Simulation summary

Q: What does r2SCAN+rVV10 give for SrZr4Te8 (C2/m)?
A: The energy of formation is -1.18 eV/atom.

Q: What does r2SCAN+U give for beta-BaVSi2O7?
A: The energy of formation is -3.07 eV/atom.

Task: estimate the r2SCAN+rVV10 result for AgZn2GaSe2S2 (Cm).
Answer: energy of formation -0.68 eV/atom

Q: What does r2SCAN+rVV10 give for TaNbSe (P4/nmm)?
A: The energy of formation is -0.62 eV/atom.

Task: estimate the DFT (r2SCAN) result for MnCoB3 (Cmcm).
Answer: energy of formation -0.29 eV/atom

Q: What does DFT (r2SCAN) give for K2CeCu2S4 (#12)?
A: The energy of formation is -1.38 eV/atom.

Q: What does DFT (PBEsol) give for V10Ge3Si3 (Fmm2)?
A: The energy of formation is -0.52 eV/atom.

Q: What does DFT (r2SCAN) give for Ca6SnO8 (Fm-3m)?
A: The energy of formation is -2.99 eV/atom.

Task: estimate the r2SCAN+rVV10 result for TaNb4C4 (#87).
Answer: energy of formation -0.69 eV/atom

Task: estimate the r2SCAN+rVV10 result for SrAg2Se2 (P-3m1).
Answer: energy of formation -1.01 eV/atom

Q: What does DFT (r2SCAN) give for Pb2OSe (P4/nmm)?
A: The energy of formation is -0.88 eV/atom.

Q: What does DFT (r2SCAN) give for Ti4BN2 (#63)?
A: The energy of formation is -1.44 eV/atom.

Q: What does rev-vdW-DF2 give for PdTe2 (palladium ditelluride) (#164)?
A: The energy of formation is -0.34 eV/atom.
In experiments on it, the formation enthalpy is -75.75 kJ/mol (298.15 K, solution calorimetry).

Task: estimate the r2SCANh result for gadolinium zirconate pyrochlore.
Answer: energy of formation -3.77 eV/atom

Q: What does DFT (r2SCAN) give for perovskite SrRhO3 (#62)?
A: The energy of formation is -1.84 eV/atom.

Q: What does DFT (r2SCAN) give for SrSi2 (strontium disilicide) (#212)?
A: The energy of formation is -0.42 eV/atom.
Experiment gives SrSi2 (I41/amd) a formation enthalpy of -120.9 kJ/mol (298 K, Knudsen effusion mass spectrometry and weight loss).

Task: estimate the hybrid DFT (HSE06) result for LaInO (#63).
Answer: energy of formation -2.11 eV/atom

Q: What does DFT (r2SCAN) give for Ca2PtN2 (Immm)?
A: The energy of formation is -0.72 eV/atom.

Q: What does hybrid DFT (HSE06) give for Y5GaTe5 (#12)?
A: The energy of formation is -1.48 eV/atom.

Q: What does DFT (r2SCAN) give for SrAg2GeS4 (#121)?
A: The energy of formation is -0.88 eV/atom.

Task: estimate the r2SCAN+rVV10 result for MgS (magnesium monosulfide) (#216).
Answer: energy of formation -1.65 eV/atom
As measured, MgS (Fm-3m) has a formation enthalpy of -346 kJ/mol (298.15 K).

Task: estimate the DFT (r2SCAN) result for Ca3Au2Ge3 (#63).
Answer: energy of formation -0.75 eV/atom

Q: What does r2SCAN+rVV10 give for Y4CBi2 (#139)?
A: The energy of formation is -0.84 eV/atom.

Q: What does r2SCAN+rVV10 give for LaAsO4 (lanthanum orthoarsenate) (#141)?
A: The energy of formation is -2.64 eV/atom.
When LaAsO4 (P21/c) is measured, the formation enthalpy is -1556.9 kJ/mol (298 K).

Task: estimate the DFT (r2SCAN) result for Cu2GaAlTe4 (#82).
Answer: energy of formation -0.38 eV/atom

Q: What does DFT (r2SCAN) give for CdSe (cadmium(II) selenide) (#154)?
A: The energy of formation is -0.68 eV/atom.
Measurements on CdSe (α, P63mc) find a formation enthalpy of -139 kJ/mol (298.15 K, from vapour pressure at 813-1013 K, Knudsen effusion).

Task: estimate the DFT (r2SCAN) result for Fe7Al (#229).
Answer: energy of formation -0.10 eV/atom

Task: estimate the DFT (r2SCAN) result for L12 Pd3Au (#221).
Answer: energy of formation -0.06 eV/atom

Q: What does DFT (r2SCAN) give for VMnCoGa (#216)?
A: The energy of formation is -0.19 eV/atom.

Task: estimate the DFT (r2SCAN) result for Zr5Ga3 (P63/mcm).
Answer: energy of formation -0.58 eV/atom

Task: estimate the r2SCAN+U+rVV10 result for CuC2S2O6F6 (cupric triflate) (#2).
Answer: energy of formation -1.48 eV/atom

Q: What does r2SCAN+rVV10 give for Cs5AgTi6Se27 (P31c)?
A: The energy of formation is -0.98 eV/atom.